Simulation summary

When Ba2ZrTiO6 (alloy, Pm-3m) is measured, the band gap is 3.3 eV (diffuse reflectance).
Task: estimate the SCAN result for cubic Ba2ZrTiO6 in Fm-3m, No. 225.
Answer: calculated bandgap energy 2.8 eV

Task: estimate the PBE result for tetragonal Fe2CoNi in P4/mmm, No. 123 (-2.25% uniaxial strain along [100], other dimensions held).
Answer: D(EF) 1.173 states/eV per atom, Fermi velocity averaged over the Fermi surface 2.886 10⁵ m/s, spin polarisation near the Fermi level -23.96 % and maximum atom-resolved spin moment 2.471 Bohr magnetons

Task: estimate the PBEsol result for tetragonal Hf5Nb3C8 in P4/mmm, No. 123 (+0.75% biaxial strain in the (100) plane).
Answer: cell volume per atom 12 Å^3/atom

Task: estimate the HSE06@PBE result for trigonal CdZn2Te3 in P3m1, No. 156.
Answer: calculated bandgap energy 1.5 eV

Q: What does BLYP give for Ni2Ge in P63/mmc?
A: The electronic DOS in a window of about ±0.2 eV centered on the Fermi energy is 0.675 states/eV per atom.

Task: estimate the LAK result for tetragonal BaRu2P2 in I4/mmm, No. 139.
Answer: electronic DOS in a window of about ±0.2 eV centered on the Fermi energy 0.329 states/eV per atom

Experimentally, unstrained C (diamond, Fd-3m) has a band gap of 5.5 eV (bulk).
Q: What does PBE give for cubic C in Fd-3m, No. 227 (-3% biaxial strain in the (001) plane, other dimensions held)?
A: The calculated bandgap energy is 3.9 eV.

Experiment gives TiO2 (rutile, P42/mnm) a bulk modulus of 213.6 GPa (single crystal, 298 K, isothermal, ultrasonic).
Q: What does PBEsol give for brookite TiO2 in Pbca?
A: The incompressibility is 212 GPa.